Relaxed structures from a DFT study of interstitial Fe in GaP (F-43m)

They can include metastable forms and reference structures, such as a clean host or a free molecule. Learned potentials proposed many of the starting structures, and made any amorphous part.

A periodic cell (FeGa27P27, atomic moments summing to 2 μB), relaxed in r2SCAN with forces of up to 0.12 eV/Å left:
55
Lattice="-8.178 0 8.178 0 8.178 8.178 -8.178 8.178 0" pbc="T T T"
Ga -5.453 5.446 0.039
Ga -2.673 0.01 2.674
Ga -5.441 2.727 2.716
Ga -5.446 8.166 2.726
P -4.08 4.083 4.085
P -6.811 6.805 4.087
P -9.529 9.532 4.088
Ga -5.429 0.077 5.432
Ga -8.177 2.739 5.442
Ga -5.445 5.448 5.448
Ga -2.724 8.168 5.449
Ga -10.891 10.905 5.443
Ga -0.038 5.444 5.454
Ga -8.185 8.159 5.452
Ga -5.455 10.799 5.455
P -6.808 4.087 6.813
P -9.551 6.798 6.814
P -4.083 6.806 6.815
P -6.829 9.5 6.835
P -12.248 9.562 6.828
P -9.543 12.26 6.825
Ga -10.871 2.694 8.177
Ga -5.439 2.74 8.179
Ga -8.175 5.448 8.179
Ga -10.902 8.174 8.175
Ga -5.45 8.156 8.191
Ga -8.176 10.897 8.178
Ga -10.898 13.626 8.175
P -9.532 4.074 9.535
P -12.258 6.814 9.546
P -14.967 9.528 9.524
P -9.537 9.531 9.542
P -4.084 9.533 9.533
P -12.25 12.269 9.54
P -6.821 12.259 9.545
P -9.505 14.982 9.508
P -6.806 6.792 9.561
Ga -10.896 5.442 10.897
Ga -8.172 8.171 10.904
Ga -16.353 10.868 10.867
Ga -10.902 10.902 10.904
Ga -13.584 13.621 10.901
Ga -8.172 13.626 10.9
P -9.544 6.814 12.262
P -12.255 9.515 12.257
P -6.825 9.561 12.252
P -15.065 12.222 12.294
P -9.537 12.271 12.254
P -12.246 15.101 12.255
Fe -13.355 13.255 13.356
Ga -10.89 13.631 13.591
P -9.523 9.53 14.972
P -14.948 14.979 14.95
P -12.292 12.228 15.061
Ga -16.319 16.354 16.32

A periodic cell (FeGa27P27, charge +3, net moment 5 μB), relaxed in HSE06:
55
Lattice="-8.178 0 8.178 0 8.178 8.178 -8.178 8.178 0" pbc="T T T"
Ga -0.072 0.075 0.072
Ga -2.663 2.667 0.068
Ga -5.454 5.458 0.14
Ga -2.659 0.075 2.659
Ga -5.448 2.743 2.746
Ga -0.067 2.667 2.662
Ga -2.744 5.445 2.747
Ga -5.458 8.158 2.749
Ga -8.158 5.455 2.752
P -4.093 4.09 4.096
P -6.805 6.805 4.102
P -9.538 9.537 4.128
Ga -5.455 0.149 5.453
Ga -8.164 2.744 5.46
Ga -2.744 2.743 5.45
Ga -5.453 5.444 5.456
Ga -10.77 5.459 5.455
Ga -0.139 5.459 5.453
Ga -8.161 8.156 5.45
Ga -2.746 8.158 5.46
Ga -5.454 10.775 5.454
P -6.813 4.089 6.814
P -9.525 6.834 6.845
P -4.099 6.805 6.809
P -6.832 9.52 6.833
P -12.244 9.555 6.845
P -9.556 12.244 6.836
Ga -5.46 2.744 8.165
Ga -8.163 5.444 8.164
Ga -2.749 5.455 8.159
Ga -10.894 8.188 8.193
Ga -5.448 8.158 8.161
Ga -8.179 10.899 8.182
P -9.543 4.12 9.545
P -6.843 6.837 9.525
P -14.958 9.535 9.547
P -4.124 9.537 9.541
P -9.543 9.555 9.542
P -12.25 12.245 9.529
P -9.541 14.945 9.545
P -12.243 6.835 9.562
P -6.833 12.245 9.56
Ga -5.455 5.459 10.767
Ga -8.193 8.191 10.892
Ga -10.905 10.899 10.905
P -9.559 6.838 12.243
P -6.843 9.556 12.243
P -12.251 9.521 12.255
P -9.529 12.244 12.252
P -14.992 12.256 12.273
P -12.268 14.982 12.272
Fe -13.631 13.63 13.634
P -9.545 9.537 14.96
P -12.266 12.255 14.996
P -14.992 14.982 14.996

A periodic cell (FeGa27P27, charge +2, net moment 4 μB), relaxed in HSE06:
55
Lattice="-8.178 0 8.178 0 8.178 8.178 -8.178 8.178 0" pbc="T T T"
Ga -2.735 2.727 0.021
Ga -2.743 0.014 2.735
Ga -5.461 2.725 2.743
Ga -2.726 5.459 2.757
Ga -8.183 10.914 2.758
P -4.084 4.072 4.094
P -6.791 6.824 4.087
P -9.568 9.553 4.095
Fe -8.205 5.489 5.454
Ga -5.354 5.466 5.461
Ga -2.724 8.167 5.463
Ga -8.187 8.285 5.471
Ga -10.903 10.918 5.477
Ga -5.473 10.918 5.462
Ga -8.188 13.634 5.47
P -6.822 4.082 6.833
P -12.286 9.549 6.809
P -9.544 12.272 6.828
P -9.572 6.825 6.865
P -4.086 6.834 6.852
P -6.807 9.557 6.851
Ga -5.457 8.188 8.204
Ga -13.601 10.884 8.235
Ga -8.195 10.916 8.185
Ga -10.9 13.628 8.18
Ga -5.475 13.637 8.185
Ga -8.184 16.345 8.185
Ga -8.195 5.464 8.304
Ga -10.98 8.255 8.254
P -15.027 9.55 9.549
P -6.81 12.249 9.544
P -9.569 15.011 9.548
P -9.563 4.075 9.578
P -12.277 6.796 9.559
P -6.806 6.83 9.575
P -9.532 9.548 9.567
P -4.1 9.552 9.557
P -12.279 12.301 9.554
Ga -8.182 13.64 10.813
Ga -8.193 8.169 10.933
Ga -13.585 8.253 10.856
Ga -10.969 10.879 10.868
Ga -13.65 13.628 10.938
P -9.545 6.812 12.287
P -12.271 9.546 12.307
P -6.812 9.527 12.273
P -9.554 12.24 12.281
P -15.008 12.272 12.289
P -12.284 15.014 12.268
Ga -8.189 10.801 13.649
Ga -11.021 13.64 13.655
Ga -13.652 16.345 13.653
P -9.565 9.524 15.026
P -12.292 12.251 15.028
P -15.006 14.99 15.008

A periodic cell (FeGa27P27, charge +1, net moment 3 μB), relaxed in HSE06:
55
Lattice="-8.178 0 8.178 0 8.178 8.178 -8.178 8.178 0" pbc="T T T"
Ga -5.52 5.507 0.039
Ga -0.037 2.698 2.736
Ga -2.757 5.414 2.728
Ga -8.164 5.505 2.685
Ga -5.504 8.156 2.702
P -4.117 4.055 4.086
P -6.826 6.806 4.108
P -9.573 9.514 4.092
Ga -5.477 5.412 5.447
Ga -2.754 2.7 5.451
Ga -2.757 8.045 5.451
Ga -8.213 8.158 5.452
Ga -5.543 10.891 5.486
Ga -8.208 13.591 5.455
P -6.838 4.063 6.82
P -9.559 6.782 6.819
P -4.131 6.763 6.831
P -12.29 9.513 6.811
P -6.852 9.499 6.833
P -9.568 12.233 6.814
Ga -5.471 2.697 8.168
Ga -8.205 5.42 8.178
Ga -5.482 8.143 8.184
Ga -10.929 8.154 8.166
Ga -8.206 10.884 8.179
Ga -2.787 10.892 8.241
Ga -10.927 13.59 8.175
Ga -8.19 16.331 8.198
P -9.563 4.062 9.544
P -6.84 6.777 9.54
P -15.025 9.536 9.539
P -9.554 9.498 9.531
P -12.301 12.243 9.535
P -6.843 12.251 9.537
P -9.585 14.982 9.528
P -12.276 6.808 9.558
P -4.132 9.503 9.554
Ga -10.897 10.896 10.836
Ga -8.201 8.142 10.899
Ga -2.755 8.156 10.912
Ga -5.484 10.885 10.902
Ga -13.657 13.599 10.904
P -9.519 12.272 12.219
P -9.553 6.766 12.254
P -12.283 9.497 12.273
P -6.832 9.498 12.253
P -15.022 12.241 12.262
P -12.299 14.962 12.26
Fe -10.933 10.859 13.626
Ga -8.139 10.893 13.596
Ga -10.931 13.641 13.63
Ga -13.648 16.333 13.628
P -9.579 9.501 14.978
P -12.342 12.272 15.041
P -15.037 14.985 14.976

A periodic cell (FeGa27P27, net moment 2 μB), relaxed in HSE06 with forces of up to 0.14 eV/Å left:
55
Lattice="-8.178 0 8.178 0 8.178 8.178 -8.178 8.178 0" pbc="T T T"
Ga 0 0.002 0.001
Ga -5.451 2.724 2.727
Ga -2.727 5.452 2.729
P -4.09 4.087 4.093
P -6.812 6.805 4.077
P -9.542 9.542 4.082
Ga -8.178 8.173 5.426
Ga -10.855 5.505 5.504
Ga -5.452 5.454 5.454
Ga -5.506 10.849 5.509
Ga -10.903 10.902 5.453
P -6.807 4.072 6.809
P -9.511 6.838 6.849
P -4.072 6.806 6.814
P -12.276 9.543 6.813
P -6.844 9.506 6.848
P -9.544 12.273 6.812
Ga -8.177 5.417 8.179
Ga -10.934 8.174 8.181
Ga -5.423 8.172 8.18
Ga -13.627 10.901 8.192
Ga -8.179 10.93 8.182
Ga -10.898 13.625 8.193
P -12.281 6.804 9.548
P -6.846 6.839 9.515
P -14.993 9.537 9.543
P -9.513 9.506 9.516
P -4.077 9.541 9.547
P -12.266 12.269 9.544
P -6.811 12.274 9.549
P -9.538 14.997 9.54
P -9.546 4.074 9.551
Ga -5.5 5.506 10.854
Ga -13.63 8.187 10.906
Ga -8.179 8.175 10.938
Ga -16.341 10.903 10.911
Ga -10.854 10.853 10.854
Ga -8.194 13.626 10.903
Ga -10.903 16.344 10.909
P -9.543 6.803 12.284
P -12.268 9.541 12.269
P -6.809 9.544 12.28
P -14.986 12.27 12.271
Fe -12.279 12.297 12.271
P -9.545 12.27 12.268
P -12.267 14.991 12.269
Ga -10.904 8.187 13.629
Ga -8.192 10.902 13.628
Ga -16.339 13.624 13.635
Ga -13.629 16.345 13.631
P -9.542 9.537 14.997
P -12.269 12.27 14.993
P -14.994 14.996 14.997
Ga -10.907 10.904 16.347
Ga -13.634 13.625 16.344

A periodic cell (FeGa27P27, charge -1, net moment 3 μB), relaxed in HSE06 with forces of up to 0.11 eV/Å left:
55
Lattice="-8.178 0 8.178 0 8.178 8.178 -8.178 8.178 0" pbc="T T T"
Ga -5.436 5.421 0.077
Ga -8.164 5.437 2.726
P -4.084 4.085 4.084
P -6.812 6.814 4.087
P -9.524 9.536 4.075
Ga -5.423 0.036 5.449
Ga -5.446 5.453 5.449
Ga -2.723 8.166 5.446
Ga -5.428 10.821 5.434
Ga -10.896 10.895 5.441
Ga -0.053 5.439 5.466
Ga -8.186 8.162 5.459
P -6.812 4.091 6.815
P -9.565 6.788 6.791
P -4.084 6.814 6.819
P -6.822 9.518 6.823
P -12.254 9.558 6.83
P -9.555 12.253 6.831
Ga -8.182 5.461 8.174
Ga -10.899 8.167 8.168
Ga -5.46 8.162 8.189
Ga -13.612 10.92 8.182
Ga -8.176 10.892 8.183
Ga -10.904 13.622 8.179
P -9.533 4.07 9.523
P -14.967 9.519 9.52
P -9.537 9.53 9.539
P -4.081 9.545 9.515
P -12.257 12.278 9.549
P -9.499 14.981 9.507
P -12.248 6.824 9.553
P -6.807 6.792 9.566
P -6.831 12.247 9.567
Ga -2.681 8.19 10.843
Ga -10.889 5.44 10.894
Ga -13.613 8.167 10.905
Ga -8.171 8.17 10.906
Ga -16.337 10.881 10.874
Ga -10.906 10.912 10.914
Ga -5.445 10.888 10.901
Ga -13.588 13.629 10.928
P -9.51 12.265 12.243
P -9.542 6.814 12.265
P -12.25 9.514 12.259
P -6.816 9.538 12.271
P -15.087 12.226 12.319
P -12.222 15.126 12.256
Fe -13.321 13.26 13.307
Ga -8.168 10.908 13.612
Ga -10.904 13.598 13.564
P -9.53 9.539 14.972
P -14.946 14.955 14.984
P -12.315 12.278 15.056
Ga -8.151 8.165 16.309
Ga -10.912 10.907 16.326

A periodic cell (FeGa27P27, charge -2), relaxed in HSE06 with forces of up to 0.14 eV/Å left:
55
Lattice="-8.178 0 8.178 0 8.178 8.178 -8.178 8.178 0" pbc="T T T"
P -4.081 4.076 4.085
P -6.811 6.814 4.083
P -9.533 9.528 4.08
Ga -5.446 5.449 5.449
Ga -8.179 8.18 5.464
Ga -10.897 10.877 5.451
Ga -8.176 13.615 5.457
P -6.814 4.084 6.816
P -9.553 6.781 6.779
P -4.081 6.817 6.815
P -12.272 9.525 6.819
P -6.786 9.552 6.788
P -9.542 12.255 6.815
Ga -8.173 0.009 8.173
Ga -8.186 5.462 8.19
Ga -10.896 8.149 8.158
Ga -5.462 8.183 8.186
Ga -13.616 10.898 8.18
Ga -8.159 10.893 8.16
Ga -10.894 13.616 8.17
Ga -5.454 13.613 8.18
P -9.532 4.059 9.541
P -12.268 6.81 9.54
P -9.522 9.515 9.525
P -4.071 9.528 9.538
P -12.239 12.253 9.518
P -6.813 12.253 9.545
P -9.534 14.982 9.538
P -6.776 6.78 9.558
P -14.986 9.547 9.552
Ga -10.886 5.444 10.89
Ga -8.155 8.149 10.899
Ga -13.612 8.178 10.901
Ga -16.313 10.932 10.948
Ga -10.892 10.892 10.895
Ga -5.447 10.876 10.898
Ga -13.565 13.57 10.919
Ga -8.167 13.613 10.895
Ga -10.917 16.316 10.923
P -9.517 12.256 12.243
P -9.537 6.811 12.272
P -12.257 9.528 12.257
P -6.816 9.527 12.275
P -15.022 12.314 12.279
P -12.28 15.035 12.273
Fe -13.342 13.311 13.355
Ga -10.899 8.181 13.615
Ga -13.589 10.919 13.593
Ga -8.18 10.898 13.618
Ga -10.917 13.575 13.572
Ga -13.622 16.33 13.624
P -9.551 9.55 14.991
P -12.282 12.31 15.026
P -14.998 14.998 15.002
Ga -10.943 10.938 16.318

A periodic cell (FeGa27P27, charge -2), relaxed in HSE06:
55
Lattice="-8.178 0 8.178 0 8.178 8.178 -8.178 8.178 0" pbc="T T T"
Ga -5.452 5.445 0.048
Ga -8.149 10.87 2.725
P -4.082 4.08 4.084
P -6.813 6.816 4.085
P -9.537 9.533 4.082
Ga -10.84 5.454 5.436
Ga -10.913 10.877 5.45
Ga -5.449 5.446 5.451
Ga -0.051 5.449 5.457
Ga -8.164 8.194 5.455
P -6.815 4.084 6.817
P -9.525 6.822 6.807
P -4.084 6.818 6.817
P -12.281 9.51 6.796
P -6.81 9.575 6.812
P -9.568 12.25 6.818
Ga -8.18 5.46 8.184
Ga -10.913 8.161 8.167
Ga -5.452 8.197 8.17
Ga -13.617 10.88 8.158
Ga -8.185 10.916 8.184
Ga -2.719 10.871 8.165
Ga -10.909 13.606 8.178
Ga -8.182 16.323 8.176
P -9.528 4.068 9.54
P -6.808 6.824 9.529
P -14.984 9.526 9.524
P -9.533 9.523 9.537
P -4.078 9.532 9.546
P -12.265 12.247 9.519
P -9.526 14.971 9.529
P -12.267 6.821 9.556
P -6.816 12.247 9.564
Ga -5.434 5.454 10.849
Ga -10.894 5.441 10.894
Ga -13.622 8.189 10.909
Ga -8.166 8.16 10.917
Ga -10.897 10.906 10.897
Ga -5.448 10.875 10.916
Ga -8.173 13.604 10.906
Ga -10.859 16.328 10.867
P -15.071 12.328 12.246
P -12.235 15.063 12.225
P -9.561 6.821 12.27
P -12.262 9.544 12.262
P -6.791 9.506 12.288
P -9.513 12.247 12.263
Fe -13.255 13.307 13.28
Ga -10.91 8.191 13.626
Ga -13.607 10.892 13.62
Ga -8.156 10.879 13.618
Ga -13.626 16.261 13.635
P -9.526 9.532 14.985
P -15.005 14.958 15.005
P -12.239 12.316 15.08

A periodic cell (FeGa27P27, charge +4), relaxed in HSE06 with forces of up to 0.21 eV/Å left:
55
Lattice="-8.178 0 8.178 0 8.178 8.178 -8.178 8.178 0" pbc="T T T"
Ga -0.095 0.124 0.087
Ga -2.693 2.72 0.062
Ga -5.463 5.472 0.169
Ga -2.641 0.098 2.63
Ga -0.074 2.711 2.671
Ga -5.444 2.728 2.766
Ga -8.145 5.449 2.757
Ga -2.749 5.446 2.761
Ga -5.456 8.168 2.764
P -4.097 4.081 4.105
P -6.803 6.801 4.103
P -9.535 9.527 4.136
Ga -5.445 0.109 5.447
Ga -2.757 2.728 5.448
Ga -5.446 10.805 5.445
Ga -8.153 2.739 5.466
Ga -5.454 5.446 5.456
Ga -10.751 5.463 5.453
Ga -0.156 5.476 5.466
Ga -8.146 8.164 5.451
Ga -2.754 8.171 5.46
P -6.811 4.087 6.812
P -9.516 6.836 6.841
P -4.098 6.803 6.803
P -12.252 9.52 6.845
P -6.825 9.535 6.824
P -9.559 12.222 6.832
Ga -2.751 5.455 8.144
Ga -5.446 8.167 8.142
Ga -5.465 2.739 8.152
Ga -8.158 5.449 8.158
Ga -10.89 8.179 8.197
Ga -8.179 10.893 8.185
P -9.549 4.135 9.542
P -6.841 6.844 9.512
P -9.544 9.542 9.542
P -4.136 9.533 9.536
P -12.247 12.229 9.515
P -9.531 14.924 9.538
P -12.239 6.836 9.578
P -14.953 9.546 9.563
P -6.826 12.219 9.569
Ga -5.459 5.46 10.739
Ga -8.194 8.186 10.888
Ga -10.896 10.902 10.898
P -9.564 6.841 12.247
P -12.245 9.538 12.251
P -6.841 9.52 12.257
P -9.517 12.23 12.253
P -14.947 12.29 12.302
P -12.282 14.894 12.29
Fe -13.65 13.662 13.637
P -9.563 9.556 14.958
P -12.305 12.296 14.952
P -14.98 14.901 15.002

A periodic cell (FeGa27P27, charge +4, net moment 4 μB), relaxed in HSE06:
55
Lattice="-8.178 0 8.178 0 8.178 8.178 -8.178 8.178 0" pbc="T T T"
Ga -0.088 0.097 0.089
Ga -2.674 2.685 0.079
Ga -5.469 5.473 0.149
Ga -2.663 0.097 2.663
Ga -0.078 2.685 2.673
Ga -5.459 2.758 2.752
Ga -8.174 5.468 2.757
Ga -2.757 5.462 2.758
Ga -5.47 8.176 2.76
P -4.104 4.089 4.109
P -6.822 6.806 4.11
P -9.547 9.543 4.138
Ga -5.465 0.163 5.465
Ga -8.178 2.757 5.471
Ga -2.75 2.756 5.463
Ga -10.783 5.473 5.461
Ga -5.463 5.463 5.466
Ga -0.148 5.474 5.469
Ga -8.172 8.177 5.461
Ga -2.757 8.177 5.471
Ga -5.464 10.789 5.466
P -6.822 4.09 6.824
P -4.105 6.806 6.824
P -6.845 9.527 6.848
P -9.567 12.25 6.848
P -9.536 6.838 6.852
P -12.257 9.562 6.853
Ga -5.47 2.757 8.18
Ga -8.173 5.461 8.174
Ga -2.754 5.468 8.177
Ga -10.907 8.205 8.201
Ga -5.458 8.177 8.173
Ga -8.195 10.916 8.196
P -6.851 6.84 9.536
P -4.135 9.544 9.55
P -12.262 12.249 9.54
P -9.554 4.127 9.555
P -12.256 6.839 9.573
P -14.97 9.542 9.562
P -9.555 9.551 9.554
P -6.845 12.249 9.57
P -9.552 14.955 9.556
Ga -5.461 5.474 10.78
Ga -8.201 8.206 10.906
Ga -10.913 10.916 10.913
P -9.571 6.84 12.256
P -12.261 9.527 12.263
P -6.852 9.564 12.256
P -9.539 12.249 12.263
P -15.001 12.26 12.286
P -12.276 14.992 12.28
Fe -13.643 13.649 13.644
P -9.559 9.544 14.972
P -12.281 12.259 15.005
P -15.006 14.992 15.01

A periodic cell (FeGa27P27, charge +3, net moment 5 μB), relaxed in DD-RSH-CAM:
55
Lattice="-8.178 0 8.178 0 8.178 8.178 -8.178 8.178 0" pbc="T T T"
Ga -0.078 0.08 0.079
Ga -2.655 2.656 0.076
Ga -5.453 5.457 0.152
Ga -2.652 0.08 2.653
Ga -5.447 2.744 2.747
Ga -0.074 2.656 2.654
Ga -2.747 5.443 2.749
Ga -8.158 5.455 2.752
Ga -5.459 8.155 2.751
P -4.095 4.09 4.098
P -6.805 6.803 4.103
P -9.539 9.537 4.132
Ga -8.159 8.154 5.449
Ga -5.455 0.161 5.453
Ga -8.163 2.744 5.461
Ga -2.745 2.743 5.45
Ga -5.453 5.443 5.456
Ga -10.758 5.457 5.455
Ga -0.15 5.458 5.453
Ga -2.748 8.155 5.461
Ga -5.453 10.761 5.454
P -6.811 4.09 6.813
P -9.522 6.838 6.848
P -4.099 6.803 6.809
P -6.835 9.517 6.837
P -12.24 9.559 6.848
P -9.559 12.242 6.839
Ga -5.46 2.744 8.164
Ga -8.16 5.442 8.161
Ga -2.748 5.455 8.159
Ga -10.893 8.19 8.195
Ga -5.447 8.156 8.159
Ga -8.18 10.899 8.182
P -9.542 4.125 9.545
P -6.847 6.841 9.522
P -14.954 9.535 9.547
P -4.129 9.537 9.542
P -9.544 9.557 9.542
P -12.247 12.243 9.526
P -9.541 14.946 9.545
P -12.24 6.839 9.565
P -6.836 12.243 9.563
Ga -5.456 5.458 10.756
Ga -8.195 8.193 10.89
Ga -10.904 10.899 10.904
P -9.562 6.841 12.24
P -6.847 9.56 12.239
P -9.525 12.242 12.249
P -12.248 9.518 12.251
P -15.002 12.247 12.263
P -12.261 14.991 12.264
Fe -13.631 13.634 13.633
P -9.545 9.537 14.956
P -12.257 12.246 15.006
P -15 14.992 15.004

A periodic cell (FeGa27P27, charge +2, net moment 4 μB), relaxed in DD-RSH-CAM:
55
Lattice="-8.178 0 8.178 0 8.178 8.178 -8.178 8.178 0" pbc="T T T"
Ga -2.739 2.726 0.021
Ga -2.743 0.01 2.738
Ga -5.459 2.727 2.742
Ga -2.725 5.458 2.755
Ga -8.181 10.92 2.754
P -4.083 4.077 4.093
P -6.784 6.836 4.079
P -9.568 9.56 4.088
Fe -8.203 5.484 5.457
Ga -5.345 5.463 5.47
Ga -2.724 8.174 5.462
Ga -8.19 8.295 5.469
Ga -10.904 10.918 5.475
Ga -5.472 10.916 5.466
Ga -8.188 13.629 5.469
P -12.283 9.55 6.815
P -9.548 12.272 6.83
P -6.808 4.068 6.852
P -9.579 6.837 6.875
P -4.077 6.839 6.851
P -6.808 9.557 6.852
Ga -5.454 8.188 8.203
Ga -13.598 10.873 8.241
Ga -8.194 10.918 8.185
Ga -10.903 13.627 8.184
Ga -5.473 13.635 8.184
Ga -8.18 16.349 8.181
Ga -8.187 5.463 8.316
Ga -10.975 8.244 8.252
P -6.811 12.255 9.546
P -9.57 15.018 9.538
P -9.566 4.075 9.574
P -12.278 6.798 9.559
P -6.805 6.842 9.58
P -15.024 9.548 9.554
P -9.532 9.545 9.561
P -4.098 9.549 9.561
P -12.279 12.292 9.557
Ga -8.191 13.641 10.804
Ga -13.586 8.243 10.86
Ga -8.197 8.171 10.937
Ga -10.968 10.867 10.866
Ga -13.652 13.627 10.932
P -9.549 6.812 12.291
P -12.275 9.547 12.301
P -6.809 9.526 12.269
P -9.571 12.23 12.266
P -15.003 12.271 12.289
P -12.298 15.017 12.266
Ga -8.188 10.794 13.647
Ga -11.031 13.643 13.647
Ga -13.653 16.35 13.656
P -9.566 9.528 15.027
P -12.289 12.255 15.025
P -15.006 14.988 15.007

A periodic cell (FeGa27P27, charge +1, net moment 3 μB), relaxed in DD-RSH-CAM:
55
Lattice="-8.178 0 8.178 0 8.178 8.178 -8.178 8.178 0" pbc="T T T"
Ga -5.525 5.511 0.043
Ga -2.758 5.412 2.729
Ga -8.16 5.508 2.681
Ga -5.507 8.152 2.699
Ga -8.216 10.875 2.737
P -4.117 4.054 4.086
P -6.825 6.806 4.11
P -9.573 9.513 4.093
Ga -8.133 2.715 5.419
Ga -5.477 5.41 5.447
Ga -2.754 2.7 5.451
Ga -2.757 8.036 5.451
Ga -8.213 8.158 5.453
Ga -5.548 10.892 5.485
Ga -8.209 13.589 5.455
P -6.837 4.065 6.823
P -9.558 6.783 6.819
P -4.134 6.76 6.834
P -12.29 9.513 6.81
P -6.853 9.498 6.834
P -9.568 12.232 6.815
Ga -5.47 2.697 8.167
Ga -8.205 5.421 8.179
Ga -5.482 8.143 8.184
Ga -10.928 8.154 8.165
Ga -8.205 10.884 8.179
Ga -2.786 10.893 8.247
Ga -10.927 13.588 8.175
Ga -8.185 16.327 8.202
P -9.561 4.064 9.546
P -6.84 6.777 9.541
P -15.024 9.539 9.538
P -9.553 9.497 9.529
P -12.304 12.244 9.534
P -6.843 12.251 9.538
P -9.588 14.982 9.527
P -12.274 6.809 9.558
P -4.132 9.502 9.555
Ga -10.898 10.896 10.831
Ga -8.2 8.142 10.898
Ga -2.755 8.156 10.913
Ga -5.484 10.885 10.901
Ga -13.657 13.6 10.904
P -9.511 12.281 12.211
P -9.551 6.764 12.251
P -12.288 9.492 12.268
P -6.83 9.497 12.252
P -15.024 12.243 12.259
P -12.299 14.963 12.26
Fe -10.933 10.862 13.627
Ga -10.931 13.643 13.63
Ga -13.647 16.333 13.627
P -9.574 9.495 14.983
P -12.35 12.281 15.049
P -15.038 14.986 14.973

A periodic cell (FeGa27P27, net moment 2 μB), relaxed in DD-RSH-CAM with forces of up to 0.14 eV/Å left:
55
Lattice="-8.178 0 8.178 0 8.178 8.178 -8.178 8.178 0" pbc="T T T"
Ga -8.172 8.18 0.013
Ga -5.455 2.73 2.725
Ga -2.723 5.451 2.731
P -4.087 4.088 4.09
P -6.813 6.815 4.089
P -9.541 9.544 4.084
Ga -8.187 8.169 5.424
Ga -10.837 5.52 5.518
Ga -5.449 5.454 5.454
Ga -2.722 8.179 5.457
Ga -10.9 10.904 5.455
Ga -8.16 13.619 5.466
Ga -5.545 10.785 5.558
P -6.81 4.082 6.814
P -4.081 6.815 6.814
P -12.267 9.541 6.811
P -9.538 12.272 6.814
P -9.507 6.841 6.856
P -6.877 9.482 6.872
Ga -8.182 5.413 8.181
Ga -10.934 8.172 8.179
Ga -5.418 8.173 8.18
Ga -13.621 10.9 8.185
Ga -8.182 10.925 8.179
Ga -2.729 10.896 8.167
Ga -10.898 13.62 8.179
Ga -5.464 13.632 8.173
P -9.544 4.073 9.55
P -12.268 6.807 9.545
P -6.867 6.858 9.496
P -9.505 9.499 9.5
P -4.085 9.547 9.543
P -12.26 12.281 9.541
P -6.815 12.272 9.539
P -9.538 14.99 9.539
P -14.986 9.547 9.552
Ga -5.521 5.551 10.817
Ga -10.833 10.814 10.829
Ga -13.626 8.179 10.906
Ga -8.186 8.174 10.938
Ga -16.336 10.905 10.922
Ga -8.174 13.628 10.899
Ga -10.899 16.352 10.897
P -9.538 6.805 12.282
P -6.813 9.544 12.268
P -12.255 9.551 12.263
P -14.97 12.284 12.283
Fe -12.297 12.275 12.271
P -9.544 12.264 12.264
P -12.263 15.01 12.263
Ga -8.179 10.894 13.633
Ga -13.638 16.35 13.636
P -9.538 9.536 14.998
P -12.277 12.273 14.984
P -15 15.003 15.003

A periodic cell (FeGa27P27, charge -2), relaxed in DD-RSH-CAM:
55
Lattice="-8.178 0 8.178 0 8.178 8.178 -8.178 8.178 0" pbc="T T T"
Ga -5.439 5.423 0.058
Ga -8.154 5.44 2.725
Ga -8.163 10.889 2.737
P -4.09 4.084 4.082
P -6.814 6.828 4.093
P -9.547 9.519 4.077
Ga -0.045 5.423 5.436
Ga -10.913 10.873 5.439
Ga -5.445 10.87 5.448
Ga -5.452 5.45 5.45
Ga -8.176 8.182 5.463
P -6.814 4.085 6.823
P -9.536 6.803 6.813
P -4.086 6.824 6.81
P -12.269 9.532 6.813
P -6.81 9.541 6.824
P -9.55 12.246 6.815
Ga -2.724 5.444 8.165
Ga -8.17 5.451 8.198
Ga -10.896 8.177 8.172
Ga -5.453 8.17 8.188
Ga -13.607 10.907 8.189
Ga -8.172 10.888 8.182
P -9.533 4.058 9.531
P -12.25 6.832 9.543
P -14.984 9.544 9.536
P -4.074 9.535 9.52
P -12.239 12.285 9.523
P -9.5 14.978 9.509
P -6.797 6.808 9.56
P -9.546 9.547 9.554
P -6.822 12.258 9.556
Ga -10.899 5.432 10.884
Ga -2.707 8.15 10.856
Ga -13.621 8.175 10.897
Ga -8.169 8.165 10.9
Ga -10.919 10.924 10.924
Ga -5.445 10.875 10.893
Ga -13.6 13.603 10.898
P -12.225 15.066 12.241
P -9.552 6.817 12.254
P -12.273 9.546 12.264
P -6.816 9.525 12.267
P -15.055 12.274 12.27
P -9.523 12.278 12.269
Fe -13.346 13.3 13.358
Ga -10.913 8.177 13.612
Ga -8.159 10.891 13.615
Ga -10.89 13.612 13.614
Ga -13.604 16.347 13.602
P -9.517 9.522 14.978
P -12.254 12.285 15.036
P -14.965 14.953 14.97
Ga -10.908 10.885 16.331
Ga -16.311 16.324 16.336

A periodic cell (FeGa27P27, charge -2, net moment 2 μB), relaxed in DD-RSH-CAM with forces of up to 0.16 eV/Å left:
55
Lattice="-8.178 0 8.178 0 8.178 8.178 -8.178 8.178 0" pbc="T T T"
Ga -2.65 2.668 0.021
Ga -5.452 5.443 0.085
Ga -2.649 0.022 2.654
Ga -0.012 2.662 2.663
Ga -2.712 5.439 2.726
Ga -5.453 8.176 2.725
P -4.088 4.076 4.087
P -6.816 6.821 4.088
P -9.534 9.543 4.078
Ga -5.436 0.017 5.433
Ga -5.453 5.444 5.449
Ga -0.089 5.434 5.444
Ga -8.191 8.178 5.449
Ga -5.463 10.831 5.446
Ga -2.72 8.182 5.463
Ga -10.892 10.878 5.451
P -6.814 4.092 6.815
P -9.534 6.809 6.801
P -4.093 6.818 6.819
P -12.263 9.535 6.821
P -6.822 9.524 6.821
P -9.554 12.26 6.829
Ga -5.439 2.728 8.168
Ga -8.175 5.457 8.185
Ga -10.891 8.167 8.172
Ga -5.454 8.175 8.192
Ga -8.191 10.884 8.189
Ga -10.891 13.624 8.173
Ga -8.155 16.294 8.158
P -9.528 4.095 9.538
P -14.971 9.527 9.501
P -4.084 9.543 9.533
P -12.248 12.268 9.517
P -9.518 14.992 9.523
P -12.252 6.83 9.566
P -6.791 6.808 9.55
P -9.554 9.536 9.556
P -6.825 12.26 9.55
Ga -8.172 8.169 10.899
Ga -10.912 10.923 10.918
Ga -5.453 10.878 10.894
Ga -13.588 13.592 10.866
Ga -8.172 13.624 10.896
P -9.514 12.268 12.249
P -12.211 15.131 12.234
P -9.566 6.842 12.263
P -12.269 9.535 12.271
P -6.815 9.538 12.261
P -15.119 12.246 12.257
Fe -13.329 13.315 13.348
Ga -8.168 10.904 13.615
Ga -10.846 13.584 13.605
P -14.948 14.94 14.937
P -9.496 9.533 14.98
P -12.261 12.245 15.122
